{"formula": "HgFeS2", "sg": "#122", "xc": "DFT (r2SCAN)", "transport spin polarization for the optimal current direction [%]": 0.0, "max. AM spin splitting [eV]": 0.14, "average altermagnetic (AM) splitting of opposite-spin bands [eV]": 0.034, "energy of the lowest non-altermagnetic order relative to the lowest altermagnetic order [meV per magnetic atom]": 41.5}
{"formula": "LiB4F13", "sg": "#1", "xc": "hybrid DFT (HSE06)", "calculated bandgap energy [eV]": 11.25}
{"formula": "BaMgO2", "sg": "P3121", "xc": "r2SCAN+rVV10", "heat of formation [eV/atom]": -2.86}
{"formula": "BaGdCuTe3", "sg": "Cmcm", "xc": "r2SCAN+rVV10", "bulk modulus K [GPa]": 41}
{"formula": "NaBa11Nd6Zn36", "sg": "#44", "xc": "DFT (r2SCAN)", "heat of formation [eV/atom]": -0.28}
{"formula": "CeNiC2", "sg": "Cc", "xc": "DFT (r2SCAN)", "mass density [g/cm^3]": 7.03, "formation energy ΔE_cp relative to the most competing phases [meV atom⁻¹]": 16, "cohesive energy of the solid [eV/atom]": 6.29, "DOS at the Fermi level [per eV per atom]": 0.58}
{"formula": "NaFeO2", "sg": "Fd-3m", "experiment": "NaFeO2 (R-3m): saturation moment per atom = 1.25 μB (in a saturating field, pulsed-field magnetization to 25 T)", "xc": "r2SCAN+U", "total magnetic moment per atom [μB per atom]": 0.00}
{"formula": "BeSbF5", "sg": "#2", "xc": "r2SCAN+rVV10", "heat of formation [eV/atom]": -2.91}
{"formula": "K6MgSi8", "sg": "#167", "xc": "hybrid DFT (HSE06)", "calculated bandgap energy [eV]": 2.28}
{"formula": "stannite silver zinc tin sulfide", "xc": "DFT (PBE)", "heat of formation [eV/atom]": -0.38}
{"formula": "Cu4S5", "sg": "#194", "xc": "DFT (r2SCAN)", "heat of formation [eV/atom]": -0.23}
{"formula": "KNaMn2O4", "sg": "P21/m", "xc": "r2SCAN+U+rVV10", "calculated minimum vertical gap between the valence and conduction bands [eV]": 2.26}
{"formula": "Gd2B4C", "sg": "#71", "xc": "DFT (r2SCAN)", "bulk modulus K [GPa]": 159}
{"formula": "ZnCo3Fe8O16", "sg": "#6", "xc": "r2SCAN+U", "atomic volume [Å^3/atom]": 10.7}
{"formula": "TlLaS2", "sg": "R-3m", "xc": "r2SCAN+rVV10", "mass density [g/cm^3]": 5.86, "formation energy ΔE_cp relative to the most competing phases [meV atom⁻¹]": 8, "cohesive energy of the solid [eV/atom]": 4.92}
{"formula": "Rb2ZnFe2S4", "sg": "P42/nnm", "xc": "DFT (r2SCAN)", "heat of formation [eV/atom]": -0.94}